Computed values

rev-vdW-DF2 gives CuSn₃O₄ (copper tin oxide) (P4mm, No. 99) (+4.5% biaxial strain in the (100) plane) a cell volume per atom of 18 Å³/atom.

DFT (PBE) predicts that Mn₂ZrTiO₆ (manganese zirconium titanium oxide) (R3, No. 146) (-0.75% biaxial strain in the (0001) plane) has a magnetic moment of 0.0 μ_B/atom.

DFT (PBEsol) predicts that MnFe₂Pd₄Ni₅ intermetallic (Pmm2, No. 25) (+2.4% biaxial strain in the (100) plane, other dimensions held) (remark: doubtful) has a strain-induced change in total energy of 18.24 meV per atom.

DFT (PBE) predicts that Cs2NaYCl6 (Fm-3m) has a CBM effective mass of 1.70 m_e.

LDA (VWN) predicts that ZrHfS₄ (zirconium hafnium sulfide) (P6̄m2, No. 187) (on the lattice of ZrMoS4) has a theoretical electronic band gap of 0.0 eV.

PET-MAD-S 1.6 (machine-learned potential) predicts that Zr3Ti3C2N4 (Cm) has a minimum optical phonon frequency ω_min at the Γ point (imaginary modes negative) of 154.7 cm-1.

DFT (r2SCAN) predicts that InGaAl₂Sb₄ (indium gallium aluminum antimonide) (P1, No. 1) (P1 order with 54% unlike pairs) has a hole effective mass (harmonic mean over directions) of 0.129 m_e and an energy measured from that of the Cm ordering with an unlike-pair fraction of 46% of 1.539 meV per atom.

DFT (PBE) predicts that Sc4InN5 (R-3m) has a unit cell dimension a of 3.231 Å, a unit cell dimension c of 39.28 Å, a D_calc of 5.117 g/cm^3 and an average nearest-neighbour interatomic distance of 2.268 Å.

MACE-MPA-0 (machine-learned potential) predicts that Pb2ZrSnO6 (P4/mmm) has a minimum optical phonon frequency ω_min at the Γ point (imaginary modes negative) of -151.4 cm-1.

HSE06@PBE predicts that Ge2SSe (Pmn21) has a theoretical electronic band gap of 1.3 eV. Measurements on Ge2SSe (alloy, Pnma) find a band gap of 1.38 eV (polarised absorption and photoreflectance).

DFT (r2SCAN) predicts that YScGa₄N₆ (yttrium scandium gallium nitride) (Cm, No. 8) has a shortest Sc–neighbor distance in the first coordination shell of 2.120 Å and a longest center-to-vertex distance in the Sc coordination polyhedron of 2.137 Å.

DFT (PBEsol) predicts that Na3AgS2 (Ibam) (+1% biaxial strain in the (001) plane, other dimensions held) has an average nearest-neighbour interatomic distance of 2.568 Å, a shortest S–neighbor distance in the first coordination shell of 2.365 Å and a longest center-to-vertex distance in the S coordination polyhedron of 2.365 Å.

DFT (PBEsol) gives C₂SiTi₃ MAX phase a cell volume per atom of 12 Å³/atom. When it is measured, the volume is 11.89 Å³/atom (diffraction).

SevenNet-0 (machine-learned potential) gives LaNiZnSi (lanthanum nickel zinc silicide) (Cmmm, No. 65) a cell volume per atom of 19 Å³/atom.

HSE06@PBE predicts that zirconium germanate (ZrGeO₄) (Cmmm, No. 65) (at 6 GPa) has a theoretical minimum direct band gap of 3.355 eV.

PBE+U gives NaGd₃F₁₀ (sodium gadolinium fluoride) (Fm3̄m, No. 225) a magnetic moment of 1.5 μ_B/atom.

hybrid DFT (HSE06) gives Ta₄VCr₂N₇ (tantalum vanadium chromium nitride) (C2/m, No. 12) a maximum local spin moment of 2.367 μ_B.

HSE06+D3(BJ) predicts that a freestanding sheet of SbScSe₂Te has a theoretical minimum direct band gap of 1.044 eV.

DFT (PBEsol) predicts that HfGeSi2O8 (Pmmm) (at 5 GPa) has a hole effective mass (harmonic mean over directions) of 1.669 m_e.

SevenNet-l3i5+D3(BJ) (machine-learned potential) gives SSe₃W₂ (P3m1, No. 156) (-0.5% uniaxial strain along [1-100]) a cell volume per atom of 19 Å³/atom.

EAM (force field) predicts that Ni₃Ag₃Al₂ intermetallic (R3m, No. 160) (at 20 GPa) has a cell volume per atom of 13 Å³/atom.

MACE-MPA-0 (machine-learned potential) predicts that LaNbO₈TaY (P2, No. 3) has a minimum optical phonon frequency ω_min at the Γ point (imaginary modes negative) of 106.2 cm-1.

DFT (PBEsol) gives GeS₂SiZr₂ (P4̄m2, No. 115) a formation energy from the elements of -1.3 eV/atom.

PET-OMAD-S (machine-learned potential) predicts that hexagonal close-packed rhenium (at 15 GPa) has a cell volume per atom of 14 Å³/atom. In the lab, Re (P63/mmc) at ambient pressure shows a volume of 14.71 Å³/atom (diffraction).